First-principles data

| formula | space group | theory | remark | result | expt. |
|---|---|---|---|---|---|
| hexagonal Gd3Fe11B4 | P6/mmm, No. 191 | PBE+U | - | calculated lowest unoccupied minus highest occupied band energy on the Brillouin-zone sampling grid (can exceed the band gap, 0 if smaller than 0.1 eV) 0.00 eV | - |
| orthorhombic PtSn4 | Ccce, No. 68 | DFT-r2SCAN | - | cell volume per atom 23.8 Å³ per atom | volume = 23.39 Å³/atom (diffraction) |
| hexagonal TaRuN2 | P-6, No. 174 | DFT (LDA) | - | density of states within about 0.4 eV of the Fermi energy 0.629 states/eV per atom | - |
| Ca3AsPO8 | R3m | DFT-PBEsol | doubtful | hole effective mass m_h* harmonically averaged over directions 2.332 m_e | - |